DFT results

crystal	space group	system	functional	remark	result	experiment
ZrTiS6	P-1, #2	-	HSE06+D3(BJ)	-	calculated smallest direct gap 1.564 eV; hole mass (harmonic mean over directions) 0.623 m_e	-
TiSHCl	R3m, #160	lattice fixed to that of ZrSHCl	r²SCAN	-	calculated smallest direct gap 1.240 eV	-
alpha-PbO2-type magnesium hydride	-	-1.6% uniaxial strain parallel to [010]	HSE	-	calculated smallest direct gap 4.726 eV; hole mass (harmonic mean over directions) 1.016 m_e; energy relative to the unstrained cell 0.678 meV/atom; uniaxial stress, positive in tension -1.270 GPa	-
Hf2TiS5Se	P3m1	-	rev-vdW-DF2	doubtful: the gap is so narrow that the bands may be crossed or inverted	calculated smallest direct gap 0.098 eV	-
In2SeS	P-6m2	+2% biaxial strain in the (0001) plane	DFT-LDA	doubtful: the gap is so narrow that the bands may be crossed or inverted	calculated smallest direct gap 0.098 eV	-
BST50 (BaSrTi2O6)	Cm, #8	-	GW (G0W0@PBEsol)	-	calculated smallest direct gap 3.891 eV	BaSrTi2O6 (alloy, Pm-3m): smallest direct gap = 3.96 eV (film, optical transmittance)
Sn2BiSbSe5	Cmc2_1, #36	-	HSE	-	calculated smallest direct gap 0.640 eV	-
Pb5ZnS3Te3	P3m1, #156	lattice fixed to that of Pb5CdS3Te3	GGA-PBEsol	-	calculated smallest direct gap 0.596 eV	-
CS2	Pnma	-	BEEF-vdW	-	calculated smallest direct gap 3.315 eV	-
Mg3Be3Se5Te	P3m1	-	r²SCAN	-	calculated smallest direct gap 2.601 eV	-
Ca2BiInS5	Cmc2_1, #36	pressure: 6 GPa	HSE12	-	calculated smallest direct gap 3.067 eV	-
Cs2Hg2Br2I3Cl	Pm, #6	-1.6% uniaxial strain parallel to [001]	GGA-PBEsol	-	calculated smallest direct gap 2.064 eV	-